When Cu2 Hg1 O4 (C2/m) is calculated with r2SCAN, the average volume per atom is 13.7 Å³ per atom.

We ran r2SCAN on In1 S1 (Pnnm) and found that its average volume per atom is 24.8 Å³ per atom. Experiment gives it a volume of 23.29 Å³/atom (diffraction).

We ran r2SCAN on In3 Pd4 (R-3) and found that its average volume per atom is 17.1 Å³ per atom.

We ran r2SCAN on Nb1 W4 (R-3m) and found that its average volume per atom is 16.2 Å³ per atom.

When Cd3 Tb1 (P6_3/mmc) is calculated with r2SCAN, the average volume per atom is 23.2 Å³ per atom. Measurements on it find a volume of 23.12 Å³/atom (diffraction).

When ordered AgGa0.5Al0.5Te2 (I-4) is calculated with HSE06, the average volume per atom is 30.8 Å³ per atom.

We ran HSE06+D3 on Ba3 Cl2 O5 Sc2 (I4/mmm) and found that its average volume per atom is 17.5 Å³ per atom.

We ran r2SCAN on Au3 Cd1 (Pm-3m) and found that its average volume per atom is 18.1 Å³ per atom. In experiments on Au3 Cd1 (P4/mmm), the volume is 17.46 Å³/atom (diffraction).

We ran r2SCAN on B4 Cr1 Ta1 (P6/mmm) and found that its average volume per atom is 8.6 Å³ per atom.

When CaBr2·2H2O (C2/m) is calculated with r2SCAN+rVV10, the average volume per atom is 16.4 Å³ per atom.

We ran r2SCAN on Fe3 Ga1 Sn2 (P6/mmm) and found that its average volume per atom is 17.1 Å³ per atom.

When orthorhombic Lu2W3O12 is calculated with r2SCANh, the average volume per atom is 20.2 Å³ per atom.